Calculated properties

Task: estimate the r2SCAN+rVV10 result for pyrite-type PtSb2.
Answer: bulk elastic modulus 123 GPa

As measured, LuB2C2 (P4/mbm) has a volume of 9.76 Å³/atom (diffraction).
Task: estimate the PBEsol result for LuB2C2 (Pbam).
Answer: volume 9.7 Å³ per atom

Q: What does r2SCAN give for CoPt2Zn (P4/mmm)?
A: The maximum atomic magnetic moment μ_max is 2.18 μ_B, the Js is 0.00 T, the abs((N_↑ − N_↓)/(N_↑ + N_↓)) at EF is 0.00 % and the min(E_non-FM) − EFM is -105.2 meV per magnetic atom.

Task: estimate the r2SCAN+rVV10 result for CuTaSe2 (Pnnm).
Answer: volume 18.4 Å³ per atom

Q: What does r2SCAN+rVV10 give for Re3GeAs6 (I4/mmm)?
A: The volume is 16.6 Å³ per atom.

Q: What does r2SCAN give for PdCuAu3 (C2/m)?
A: The volume is 15.9 Å³ per atom.

Q: What does r2SCAN give for Zr15Ni16Sn14Sb2 (I-42m)?
A: The shear modulus of elasticity is 61 GPa and the Young's modulus is 157 GPa.

Q: What does r2SCAN+rVV10 give for Ca4Ga2As2Te3 (R-3m)?
A: The calculated electronic band gap is 0.16 eV.

Task: estimate the r2SCAN result for CsTh2Te3 (P4/mmm).
Answer: volume 33.3 Å³ per atom

Task: estimate the r2SCAN result for the Li4Ir3Al5(100) surface (Imm2).
Answer: surface formation energy 1.44 J/m^2

Task: estimate the r2SCAN+rVV10 result for Cd4ZnTe5 (I-4).
Answer: shear modulus of elasticity 15 GPa and Young's modulus 41 GPa

Task: estimate the r2SCAN result for ZrTi2O6 (Pnma).
Answer: calculated electronic band gap 3.33 eV

Q: What does HSE06 give for NaSn2I5 (Cmcm)?
A: The calculated electronic band gap is 1.76 eV.

Q: What does HSE06 give for LiBa2Mg2Al5N8 (P-1)?
A: The volume is 12.4 Å³ per atom.

Task: estimate the r2SCAN result for NbPd2Pt (Pmn21).
Answer: shear modulus of elasticity 83 GPa and Young's modulus 223 GPa

Q: What does r2SCAN give for Sc4Rh3Sn (P4/mmm)?
A: The ρ is 6.99 g/cm³, the energy relative to competing phases is 96 meV per atom, the cohesive energy is 5.35 eV/atom and the Fermi-level density of states is 0.45 per eV per atom.